K2BaIrO5 (Immm), -0.5% biaxial strain in the (001) plane by r2SCAN → atomic volume 15.8 A^3/atom
triclinic C12H10CuN12 (P-1), biaxially strained by -0.75% in the (001) plane by PET-OMat-S+D3(BJ) (machine-learned potential) → atomic volume 10.8 A^3/atom; vs experimental value: unstrained C12H10CuN12 (P-1): volume 10.92 Å³/atom (293 K, diffraction)
orthorhombic Cs2Te3 (Cmc21), -2% strain applied along the [100] axis by r2SCAN → atomic volume 46.7 A^3/atom
trigonal Pd7Ni2Sn2Sb (P-3m1), P = 8 GPa by PBEsol → atomic volume 14.6 A^3/atom
Sc2TaCo (Imm2) by PBEsol → atomic volume 17.6 A^3/atom
orthorhombic Mg3In2Ge3 (Immm) by PBEsol → atomic volume 20.7 A^3/atom
rhombohedral LuInO3 (R3c) by MACE-MPA-0 (machine-learned potential) → atomic volume 13.5 A^3/atom
Sr2ZnH6 (I4/mmm) by PET-MAD-S 1.6 (machine-learned potential) → atomic volume 11.8 A^3/atom
orthorhombic Mo2C, biaxially strained by +1.5% in the (100) plane by r2SCAN → atomic volume 12.6 A^3/atom
tetragonal Ge2Si (I4/mmm), MoSi2-type starting geometry by SCAN → atomic volume 18.2 A^3/atom
Bi2RuFeO6 (Cm) by r2SCAN → atomic volume 13.2 A^3/atom
rhombohedral MgMnRh2 (R-3m) by HSEsol → atomic volume 14.0 A^3/atom